First-principles data

A neutral Al vacancy (site 2 of 2) in TaTiAl6 (P-6m2) (24-atom cell) was studied in DFT (PBEsol), where its average displacement of first-nearest-neighbor atoms away from the defect site equals -0.024 Å and its maximum change in position of a host atom equals 0.080 Å. Substitutional Ga on the Pb site (site 2 of 2) in SnPb₂Se₃ (C2/m) (12.5% Ga) was studied in DFT-LDA, where its lattice parameter a equals 21.94 Å, its lattice constant b equals 4.204 Å, its length of lattice vector c equals 7.227 Å, its average distance from the dopant site to its 6 nearest neighbors equals 2.913 Å and its ΔV/V (per-atom volumes) equals -2.472 %. ThCr2Si2-type Cu₂BaS₂(100) (5.8 Å film) was studied in DFT (PBE) (remark: doubtful: the gap is so narrow that the bands may be crossed or inverted), where its calculated bandgap energy equals 0.05 eV. When bulk Cu2BaS2 (phase not stated) is measured, the band gap is 2.3 eV. Within DFT (PBEsol), PdNiGaAs (Pmn21) is found to have a DOS near E_F (about ±0.4 eV) of 0.345 states/eV per atom. Within DFT-LDA, substitutional P on the O site in MgO (Fm3̄m) (1 in 16) (remark: doubtful: it includes the strain energy of another functional's geometry) is found to have an energy of substitution of 9.99 eV. Within rev-vdW-DF2, FeSe (P4/nmm) (remark: doubtful) is found to have a lattice parameter a of 3.642 Å, a length of lattice vector c of 5.466 Å, a calculated density of 6.173 g/cc, a nearest-neighbor distance averaged over all atoms of 2.300 Å and a mean interlayer distance of 5.466 Å. When it is measured, a = 3.78 Å (tP4) and the density is 6.78 g/cm³. A neutral missing Ag atom in InAgTi₂ (P4mm) (32-atom cell) was studied in r2SCAN+SOC, where its DOS near E_F (about ±0.4 eV) equals 0.856 states/eV per atom. A neutral missing Tl atom in TlCl (Fm3̄m) (32-atom cell) was studied in DFT-LDA (remark: doubtful), where its cell spin magnetic moment equals 0.000 μB and its maximum site-projected spin moment equals 0.000 μB. TiWO4 (Pc) was studied in DFT (PBEsol), where its DOS near E_F (about ±0.4 eV) equals 0.468 states/eV per atom. Within HSE06 hybrid DFT, GaIn₂N₃(112̄0) (P3m1) (6.8 Å film) is found to have an electron affinity χ of 4.34 eV. In₃P₂As (P3m1) was studied in r2SCAN meta-GGA, where its calculated E_g (direct) equals 0.611 eV. Within DFT (PBEsol), substitutional Se on the S site in Be₅O₄S (R3m) (1 in 4) is found to have a lattice parameter a of 2.854 Å, a length of lattice vector c of 35.22 Å, an average distance from the dopant site to its 4 nearest neighbors of 2.045 Å and a ΔV/V (per-atom volumes) of 1.237 %. Within PET-OMAD-S (machine-learned potential), a neutral interstitial Cu atom in Al₆GaAs₅Sb₂ (Cm) (42-atom cell, from the pure elements) is found to have a ΔE_f of 0.95 eV. half-Heusler PdScSb (F4̄3m) was studied in SevenNet-0 (machine-learned potential), where its formation energy per atom equals -1.05 eV atom⁻¹. Within DFT (PBE), HfGeN₂O (Cc) is found to have a lattice parameter a of 10.27 Å, a lattice constant b of 6.230 Å, a length of lattice vector c of 5.461 Å, a calculated density of 5.610 g/cc, a nearest-neighbor distance averaged over all atoms of 1.841 Å and a β (conventional cell) of 90.34 °. Al₃Ga₂NP₄ (Cm) was studied in DFT (PBEsol), where its lattice parameter a equals 12.31 Å, its lattice constant b equals 3.705 Å and its length of lattice vector c equals 9.105 Å. Within DFT (PBE), the (100) surface of BiSbSe3 (Pnma) (5.8 Å film) is found to have a surface formation energy of 0.04 J m⁻². Within DFT-LDA, NaCl-type GdN(001) (4.9 Å film) is found to have a calculated bandgap energy of 0.00 eV. As measured, GdN (Fm-3m) has a band gap of 0.95 eV (film, 95 nm, optical absorption). Substitutional Cd on the Ga site in GaInSc₂N₄ (I4/mmm) (1 in 4) was studied in DFT (PBE), where its energy of substitution equals 1.73 eV. Substitutional P on the Si site in Ge₅Si (P6₃mc) (1 in 6) was studied in DFT (PBEsol) (remark: doubtful), where its cell spin magnetic moment equals 0.001 μB and its maximum site-projected spin moment equals 0.000 μB. The (001) surface of ZrOSe (P213) (8.7 Å film) was studied in HSE03, where its valence band maximum below the vacuum level equals 4.98 eV. Si₅Ge₄Sn (Imm2) was studied in PET-OMAD-S (machine-learned potential), where its G_VRH equals 39.00 GPa, its VRH Young's modulus equals 99.07 GPa, its Poisson's ratio (Voigt–Reuss–Hill average) equals 0.270 and its Vickers hardness (empirical model) equals 5.888 GPa. TlCu₂Se₂(100) (I4/mmm) (5.7 Å film) was studied in r2SCAN meta-GGA, where its DOS near E_F (about ±0.2 eV) equals 0.532 states/eV per atom. Zn₂MgO₃ (R3) was studied in HSE06@PBE, where its calculated maximum bandgap in the neighbourhood of the Fermi energy equals 3.319 eV and its calculated occupied-unoccupied gap equals 3.319 eV. In the lab, Zn2MgO3 (alloy, P63mc) shows a band gap of 3.99 eV (film, optical transmission). Within PBE+D3(BJ), a neutral missing Te atom in InTe (P6₃/mmc) (32-atom cell, Te-rich) (remark: doubtful) is found to have a ΔE_f of 2.12 eV. Within SevenNet-0 (machine-learned potential), In₂O₃(100) (C2/m) (17.4 Å film) is found to have a surface formation energy of 0.65 J m⁻². Substitutional Te on the As site in Al₂AsSb (P4̄m2) (1 in 8) was studied in PBEsol+D3(BJ) (remark: doubtful: it includes the strain energy of another functional's geometry), where its energy of substitution equals 0.89 eV. In3AlGaAs5 (Cm) was studied in DFT (PBEsol), where its B_0 equals 61 GPa. Within r2SCAN+D3(BJ), a nanosheet of SnSTe (P3m1) (3 layers) (remark: doubtful) is found to have a work function Φ of 4.88 eV. ZrHf₂SSe₅ (Cm) was studied in PBE+D3(BJ) (remark: doubtful: the gap is so narrow that the bands may be inverted), where its electron effective mass m* equals 0.43 m0. Within DFT (PBEsol), InCuO₂(112̄0) (P3m1) (5.1 Å film) is found to have a nearest-neighbor distance averaged over all atoms of 1.985 Å, a slab thickness between the outermost nuclei of 3.621 Å and a shortest interatomic distance of 1.879 Å. BiAsFeAlO₆ (R3) was studied in PBEsol0 (remark: doubtful: it includes the strain energy of another functional's geometry), where its mixing energy relative to Bi₂FeAlO₆ and As₂FeAlO₆ in the R3 structure equals 31.62 meV/atom.